CO2 adsorbed on Al-terminated RuAl(100) by rev-vdW-DF2 → adsorption-induced change in zero-point energy 0.01 eV, net QTAIM charge on the adsorbate -1.68 e, Δφ on adsorption at 1.07 nm² per adsorbate 0.60 eV, ω_max of the adsorbate (harmonic) 1299 cm⁻¹
amorphous 1:2:1 indium-gallium-zinc oxide, O atom (bonded to 2 Ga and 1 Zn at 1.82 to 1.97 Å), defect-free, melt-quenched sample 3 by r2SCAN with semicore states (remark: such values missed their lab check; a learned potential made the glass) → ¹⁷O quadrupole coupling constant (C_Q) 5.34 MHz
amorphous HfO2 with 6.7 OH per nm², surface Hf atom (bonded to 6 O, and to C of the adsorbate; 1.4 Å below the adsorbate-free surface's top heavy atom) beside intact adsorbed AlMe3, coverage 0.84 per nm² by r2SCAN ΔSCF on r2SCAN+rVV10 geometries (remark: its lab check passed, but had no case like this; one small patch, and a learned potential made the glass; its calibration, in a metal, may not carry over; a bond of the surface opens; less sure for a transition metal in a compound) → binding energy E_b of the hafnium 4f7/2 level with respect to the vacuum level of the surface without adsorbates (calibrated to one measured line) 21.39 eV
diamond cubic Si [Fd-3m, No. 227], Zn_Si–Sn_Si, charge -1, spin 1/2, about C3v symmetry, nucleus: Si with 4 Si at 2.35 to 2.36 Å, 5.99 Å from the atom with the most spin, mean of 3 alike by hybrid DFT (HSE06) → Voronoi spin population of the atom 0.013 electrons, integrated s spin density inside the atomic PAW sphere 0.001 electrons, PAW-sphere p spin population of the atom 0.005 electrons, d-projected spin magnetization within the atom's PAW sphere 0.001 electrons
the reaction cyclo[C(CH2CH2)CH(O)CHCHCHCH]* + O* → cyclo[C(CH2CH)CH(O)CHCHCHCH]* + OH* on Ru(10-11) by RPBE//rev-vdW-DF2 → activation energy relative to the separately adsorbed reactants 1.30 eV
neutral Ca atom interacting with a neutral Ni atom in vacuum, Ca → Ni (at rest), vs. E_lab, classical scattering on the repulsive part of V(r), lowest state found by scalar-relativistic r2SCAN (remark: not checked against measurements) → nuclear stopping cross-section S_n(E) at E = 168 eV 243 eV Å², nuclear stopping cross-section S_n(E) at E = 505 eV 445 eV Å², nuclear stopping cross-section S_n(E) at E = 1683 eV 809 eV Å², nuclear stopping cross-section S_n(E) at E = 5049 eV 1200 eV Å²
amorphous Si3N4 surface with 4.3 NH2 nm⁻² and 4.3 NH nm⁻², reaction N-H* + MoCl5 → N-MoCl4* + HCl at a full inhibitor layer of butanoic acid (bound by nPrCOOH + NH2* → C4H7O2* + NH3; 4.3 per nm²), less one molecule per cell,, 1.16 nm² periodic slab, gas held at 10 Pa by transition-state theory on rev-vdW-DF2//r2SCAN+rVV10 (remark: not checked against measurements; from a constrained structure, not a true saddle; its edge-sharing tetrahedra may be unusually reactive; one patch of a glass that a learned potential made; the slab has a lower form; the true top may be higher; with estimated vibrations) → Arrhenius activation energy referenced to the adsorbed state at 400 °C 1.32 eV, log10 k_fwd (k_fwd in s⁻¹, adsorbed reactant) at 400 °C 3.3, log10 of the reaction probability at 400 °C -9.8
AlCl3/Mo(110), clean surface, molecularly adsorbed at 0.89 per nm² by RPA@PBEsol//r2SCAN+rVV10 (remark: not checked against measurements; counts from the monomer, though the vapour can be largely dimers; at best metastable, as a reacted form is lower in r2SCAN+rVV10) → adsorption energy (negative if bound) -2.24 eV
gaseous C3F3⁻, singlet, anion of: trifluoropropargyl radical by ωB97X-D3(BJ) → minimum Hirshfeld charge on a single F atom -0.19 e, most positive stockholder (Hirshfeld) charge of any F atom -0.14 e, minimum Hirshfeld charge on a single C atom -0.29 e, most positive stockholder (Hirshfeld) charge of any C atom 0.03 e
an O vacancy near the interface of amorphous Al2O3 on amorphous In3GaZn2O8, 2.1 Å into the amorphous Al2O3 from interface 2, at a site bonded to 2 Al, Fermi level at the VBM of amorphous In3GaZn2O8, against O2 molecules by HISS (remark: one site in one model; not checked against measurements) → defect formation energy E_f for q = +1 3.13 eV, defect formation energy E_f for q = 0 6.19 eV
gas-phase reaction ScCl3(NMe3) → ScCl3 + NMe3 by CCSD(T)//PBE0-D3(BJ) (remark: not checked against measurements) → bond dissociation energy at 298 K (as an enthalpy) 192.7 kJ/mol
a-InGaZnO4 model prepared by cooling at 270 K/ps, In atom (neighbours O at 2.05, 2.13, 2.14, 2.15 and 2.27 Å; nearest metal Ga at 2.99 Å; 3.97 Å from the defect) at an O vacancy holding one H (charge 0; as H on metal; the missing O was bonded to 2 In and 1 Zn; nearest metals In at 1.8 Å, In at 2.0 Å, In at 2.6 Å, Ga at 3.2 Å and Ga at 3.3 Å) by HSE06 on r2SCAN geometries (remark: a learned potential made the glass; this form is never the stable one in HSE06) → local s spin magnetization inside the PAW sphere 0.020 electrons, atomic p spin population (PAW sphere) 0.025 electrons, local d spin magnetization in the PAW sphere 0.012 electrons
the reaction HBr* + O* → OH* + Br* on Si-terminated Mo5Si3(110) by harmonic transition-state theory on optB88-vdW//rev-vdW-DF2 (remark: the same calculation in rev-vdW-DF2 missed its lab check on barriers) → log10 of the forward rate constant in s⁻¹ at 200 °C, per site at unit coverages 11.5, log10 of the forward rate constant in s⁻¹ at 300 °C, per site at unit coverages 11.6, log10 of the forward rate constant in s⁻¹ at 400 °C, per site at unit coverages 11.7, log10(k_rev/s⁻¹) at 300 °C, per site at unit coverages 2.4
clean (111) facet of Cu, reaction Ru(tmm)(CO)3 → Ru(tmm)(CO)2* + CO* (Ru(tmm)(CO)3 = tricarbonyl(trimethylenemethane)ruthenium) at a full inhibitor layer of acetylacetone (enol) (bound by Hacac → C5H7O2* + ½ H2; 2.7 per nm²), 1.48 nm² supercell by optB88-vdW//r2SCAN+rVV10 (remark: not checked against measurements; the inhibitors move aside, over an unknown barrier) → reaction energy from the separated reactants to the adsorbed products -0.42 eV
CH3CHC(O)CHCHCHCH* dissociation to CH3CHC(O)CHCHCHC* + H* at the (111) surface of iridium by r2SCAN+rVV10//rev-vdW-DF2 (remark: the same calculation in rev-vdW-DF2 missed its lab check) → reaction barrier measured from the adsorbed reactant 0.51 eV
bare TiN(100), reaction C6H6N* + H2 → aniline + H* at a full inhibitor layer of aniline (bound by aniline → C6H6N* + ½ H2; 4.5 per nm²), 1.78 nm² cell, gas at 10 Pa by transition-state theory on optB88-vdW//r2SCAN+rVV10 (remark: r2SCAN+rVV10 missed its lab check on layers' densities and losses) → Arrhenius activation energy referenced to the adsorbed state at 250 °C 0.50 eV, log10 k_fwd (k_fwd in s⁻¹, adsorbed reactant) at 250 °C 7.0, log k_b (base 10, backward reaction, s⁻¹) at 250 °C 11.4, activation energy from the local Arrhenius slope for gaseous product desorption at 250 °C 1.68 eV, decadic logarithm of the rate constant for release of the gaseous product from the surface in s⁻¹ at 250 °C 2.4, log10 of the reaction probability at 250 °C -15.6
ZrSi2(110) surface [Cmcm, No. 63], outer planes as cut: Si/Si/Si/Si at depths of 0.0/0.7/1.1/1.8 Å, axes: 3.7 × 14.8 × 3.7 Å by optB88-vdW//rev-vdW-DF2 (remark: not checked against measurements) → work function 5.02 eV [measured: ZrSi2 (Cmcm): work function = 3.9 eV]
Si(001)-(2×1) with its surface layer replaced by Ge, otherwise H-covered, reaction B2H6(g) → BH3* + BH3(g) (dissociative adsorption) at the two atoms of one dimer (bare Ge and bare Ge), 2.36 nm² surface cell by r2SCAN+rVV10 (remark: this method missed its lab check on barriers; the products lie above the transition state; the saddle covers only part of the step) → transition-state energy relative to the adsorbed state 0.44 eV, ΔE‡ measured from the infinitely separated reactants 0.10 eV, energetic span δE, max(E_j − E_i) with state j after state i, desorption included 0.86 eV
brookite TiO2 with 2 Al for Ti and 2 Ta for Ti in 8 formula units, stress-free P1 structure, lowest-energy arrangement identified by r2SCAN+rVV10 (remark: not checked against measurements; the brookite cell's phonons weren't tested) → average bond length d_av of Al 1.908 Å, CN_eff(Al) 6, average bond length d_av of Ti 1.939 Å, CN_eff(Ti) 5.6, average bond length d_av of Ta 1.971 Å, CN_eff(Ta) 5.8
Ga-P bond-breaking step in wet etching of GaP (modeled by the Ga(OH)2(H2O)-PH2 cluster) by liquid water, 6 extra explicit H2O, pure water, hydrolysis reaction by r2SCAN-D4/SMD//B3LYP-D4 (remark: this method missed its lab check; in ωB97M-V/SMD it lies below a neighboring minimum, so is no barrier from that side; includes the metal's uptake of water; the metal may hold too few waters) → Gibbs energy at 25 °C of the second transition state, where the gallium–phosphorus bond breaks, referenced to infinitely separated reactants -4.6 kJ/mol
(001) facet of θ-CuAl2, Al-terminated, with adsorbed Al(CH3), surface cell area 1.46 nm² by rev-vdW-DF2 (remark: not checked against measurements) → average formation energy per adsorbate at a coverage of 0.7 nm⁻², relative to bulk Al and gas-phase CH4 and H2 0.43 eV, average formation energy per adsorbate at a coverage of 9.6 nm⁻², relative to bulk Al and gas-phase CH4 and H2 0.44 eV
Cu2La [P6/mmm, No. 191] by DFT (r2SCAN) → unit-cell parameter a 4.2993 Å, unit-cell edge length c 3.8693 Å [measured: a = 4.346, c = 3.82 Å (300 K, powder X-ray diffraction)]
methylated amorphous SiO2 (a model of SiOCH), with 2.8 Si-CH3 and 1.4 OH per nm², reaction O-H* + Hf(NMe2)4 → O-Hf(NMe2)3* + HNMe2 (Hf(NMe2)4 = tetrakis(dimethylamido)hafnium) at a full inhibitor layer of acetic acid (bound by AcOH + OH* → C2H3O2* + H2O; 0.7 per nm²), 1.45 nm² cell, gas at 10 Pa by transition-state theory on rev-vdW-DF2//r2SCAN+rVV10 (remark: not checked against measurements; one patch of a glass that a learned potential made; the slab may have a lower form; with estimated vibrations) → activation energy from the local Arrhenius slope for gaseous product desorption at 250 °C 0.51 eV, decadic logarithm of the rate constant for release of the gaseous product from the surface in s⁻¹ at 250 °C 12.8
reaction OH* → H* + O* on Si-terminated tetragonal MoSi2(112) precovered with 7.3 O per nm², surface cell area 1.24 nm² by harmonic transition-state theory on rev-vdW-DF2 (remark: this method missed its lab check on clean surfaces' barriers; the surface itself rearranges; the layer rearranges into a lower form than its reference; the layer has a lower arrangement that the search missed; counts from the reactant's rearranged layer; may include a further rebuilding of the surface) → log10(k_f/s⁻¹) at 200 °C 10.0, log10(k_f/s⁻¹) at 300 °C 10.5, log10(k_f/s⁻¹) at 400 °C 10.9, log10(k_rev/s⁻¹) at 300 °C, per site at unit coverages -0.2
wurtzite AlN with In on 33.3% of the cation sites, stress-free, one quasi-random Al32In16N48 cell by DFT (r2SCAN) (remark: not checked against measurements) → a lattice parameter 3.247 Å, unit-cell edge c 5.235 Å
La on the Zr sublattice paired with a missing O atom at the 180° ferroelectric domain wall on (010) in polar orthorhombic (Pca2₁) ZrO2, X_2^- mode changes sign across the DW, polar layers unshifted (locally Pbca), q = +1, pair at (0, 0, 0) and (-0.25, -0.25, -0.25) in the nonpolar reference cell, O_3c site, 1 pair/54 Å² of DW by HSE06 on r2SCAN+rVV10 geometries (remark: not checked against measurements; the defect changes its form as the wall passes; a layer can be half reversed, so the wall's places are only nominal; uncorrected for its images' field, which can attract the wall) → domain-wall binding energy of the defect (positive = bound) -0.019 eV
sapphire (Al2O3), v_O defect, charge -1, spin 1/2, about C1 symmetry, nucleus: O with 4 Al at 1.84 to 1.95 Å, 3.15 Å from the atom with the most spin by r2SCAN on HSE06 geometries (remark: this charge is never the stable one) → nuclear quadrupole coupling constant of ¹⁷O 1.69 MHz, Voronoi spin population of the atom 0.023 electrons
gas-phase reaction MoO2Cl → MoO2 + Cl by PBE0-D3(BJ) → molar reaction enthalpy at 298 K 441.4 kJ/mol, ΔS_reaction (T = 298 K, P = 1 bar) 121 J/(mol K)
bare W(110), reaction Hf(NMe2)4 → C8H23HfN4* + H* (by C-H scission; Hf(NMe2)4 = tetrakis(dimethylamido)hafnium) at a full inhibitor layer of chlorotrimethylsilane (bound by SiMe3Cl → SiC3H9* + Cl*; 2.0 per nm²), less one molecule per cell,, 1.48 nm² cell by optB88-vdW//r2SCAN+rVV10 (remark: not checked against measurements; the inhibitors move aside, over an unknown barrier) → reaction energy from the separated reactants to the adsorbed products -2.33 eV
Pt [Fm-3m, No. 225], Ag impurity on the (111) surface, Ag substituting for a mid-terrace surface Pt atom on unreconstructed vicinal (332), close-packed B-type steps (triangular microfacet), terrace width 12.8 Å, one Ag per 8.3 Å of step by DFT-PBEsol (remark: converged only to about 0.04 eV) → work-function shift Δφ with respect to the clean surface -0.05 eV
amorphous 4:1:1 indium-gallium-zinc oxide, O atom (bonded to 4 In; 3.90 Å from the defect) at interstitial H (charge +1; as a hydroxyl; nearest metals In at 2.7 Å, In at 2.8 Å, In at 2.9 Å, In at 3.0 Å and In at 3.1 Å) by DFT (r2SCAN) (remark: such values missed their lab check; a learned potential made the glass; includes a lasting rearrangement of the glass) → ¹⁷O quadrupole coupling constant (C_Q) 2.91 MHz, EFG asymmetry parameter η 0.59
amorphous Ga-Zn-O with Ga:Zn = 1:1, O vacancy (charge +1; the missing O was bonded to 1 Ga and 3 Zn; nearest metals Zn at 1.9 Å, Zn at 1.9 Å, Ga at 2.0 Å, Zn at 2.1 Å and Zn at 3.7 Å) by LAK on r2SCAN geometries (remark: not checked against measurements; a learned potential made the glass; this form is never the stable one in HSE06) → second-moment width √M_2 of the full In, Ga and H ESR hyperfine envelope 6.6 mT, overall ESR hyperfine broadening from In, Ga and H nuclei (standard deviation σ, single dominant nucleus excluded) 3.7 mT, PR_spin (fraction of cell, ≈160 atoms) 0.087